First-principles data

Q: What does SOGGA give for SmIn2O4Cl (P4/mmm) (on the lattice of SmBi2O4Cl)?
A: The total magnetic moment per atom is 0.61 μ_B/atom.

Task: estimate the HSE12 result for Fe6IrAl (R-3m).
Answer: total magnetic moment per atom 2.36 μ_B/atom

Q: What does WC give for CaMnO2 (P4/mmm) (spins up-up-down-down)?
A: The total magnetic moment per atom is 0.00 μ_B/atom.

Task: estimate the DFT-LDA result for CrGeO3 (Pmma) (spins ferromagnetic).
Answer: total magnetic moment per atom 0.77 μ_B/atom

Task: estimate the DFT-LDA result for Ir3WO8 (Immm).
Answer: total magnetic moment per atom 0.01 μ_B/atom

Task: estimate the OFR2 result for Ir7Ni (Fm-3m) (+3% uniaxial strain along [110]).
Answer: total magnetic moment per atom 0.27 μ_B/atom

Task: estimate the HSE06 hybrid DFT result for CoRu2Sb (Fm-3m).
Answer: total magnetic moment per atom 0.56 μ_B/atom

Q: What does DFT-LDA give for L10 FePt (P4/mmm)?
A: The total magnetic moment per atom is 1.53 μ_B/atom.
As measured, it has a net moment of 1.7 μB/atom.

Task: estimate the DFT (PBEsol) result for Pt4Ni3Sn (I4/mmm) (spins alternating (100) planes).
Answer: total magnetic moment per atom 0.00 μ_B/atom

Task: estimate the DFT (PBEsol) result for VCrFe4Pt18 (I4/mmm) (-2.4% biaxial strain in the (001) plane, other dimensions held) (remark: not the ground state).
Answer: total magnetic moment per atom 0.87 μ_B/atom

Q: What does DFT (PBEsol) give for Cu6CoNi (P-6m2)?
A: The total magnetic moment per atom is 0.20 μ_B/atom.

Task: estimate the HISS result for VPt2Se5Te (P3m1).
Answer: total magnetic moment per atom 0.20 μ_B/atom

Task: estimate the HSEsol result for TaWCo3Cu (R3m).
Answer: total magnetic moment per atom 1.27 μ_B/atom

Q: What does HSE12 give for MgMnF6 (Fm-3m) (spins 90° spiral)?
A: The total magnetic moment per atom is 0.00 μ_B/atom.

Q: What does r2SCAN meta-GGA give for Fe6InGe (P4/mmm) (+4.5% shear strain between [110] and [001])?
A: The total magnetic moment per atom is 1.86 μ_B/atom.

Task: estimate the HSE06 hybrid DFT result for BaCaMnZn2As2O2 (I4mm) (remark: doubtful: the k-mesh, or the interpolation on it, may be too coarse).
Answer: total magnetic moment per atom 0.55 μ_B/atom

Task: estimate the DFT-LDA result for Hf2CoIn (P4/mmm) (spins ferromagnetic).
Answer: total magnetic moment per atom 0.14 μ_B/atom

Task: estimate the TPSS result for FeCo2PtN (P4/mmm).
Answer: total magnetic moment per atom 1.26 μ_B/atom

Task: estimate the DFT-LDA result for IrCo2Ni2 (P4/n).
Answer: total magnetic moment per atom 0.75 μ_B/atom

Task: estimate the HSE06 hybrid DFT result for Ni9ZnSb2 (P4/mmm).
Answer: total magnetic moment per atom 0.25 μ_B/atom

Task: estimate the DFT (PBEsol) result for Fe8Mn3Pt2Ni3 (Amm2) (remark: doubtful).
Answer: total magnetic moment per atom 1.16 μ_B/atom

Task: estimate the HSE06 hybrid DFT result for K2MoOCl5 (I4mm) (-1% uniaxial strain along [100]).
Answer: total magnetic moment per atom 0.11 μ_B/atom

Task: estimate the rev-vdW-DF2 result for ZrVS2Se2 (P-3m1).
Answer: total magnetic moment per atom 0.16 μ_B/atom

Task: estimate the r2SCAN meta-GGA result for TaMnNi5Rh (Pmmm).
Answer: total magnetic moment per atom 0.67 μ_B/atom

Task: estimate the HSE06 hybrid DFT result for Ti2FePt9 (P4/mmm) (remark: not the ground state).
Answer: total magnetic moment per atom 0.45 μ_B/atom

Q: What does DFT (PBEsol) give for ZrFePb2O6 (Fm-3m)?
A: The total magnetic moment per atom is 0.20 μ_B/atom.

Q: What does r2SCAN meta-GGA give for ErAlSi2 (P-3m1)?
A: The total magnetic moment per atom is 0.71 μ_B/atom.

Q: What does HLE16 give for Mg5Ni3O8 (R-3m) (spins up-up-down)?
A: The total magnetic moment per atom is 0.12 μ_B/atom.

Task: estimate the PBEsol+SOC result for EuNi4Sb2 (R-3m).
Answer: total magnetic moment per atom 0.98 μ_B/atom

Task: estimate the MS-PBEl result for Co2Se3 (R-3).
Answer: total magnetic moment per atom 0.22 μ_B/atom

Task: estimate the PBEsol+SOC result for FeNiSb (P-62m) (remark: not the ground state).
Answer: total magnetic moment per atom 0.69 μ_B/atom
Experimentally, FeNiSb (C1_b half-Heusler, F-43m) has a saturation moment per atom of 0.787 μB.

Q: What does HSE06 hybrid DFT give for GdIn2 (P6/mmm)?
A: The total magnetic moment per atom is 2.42 μ_B/atom.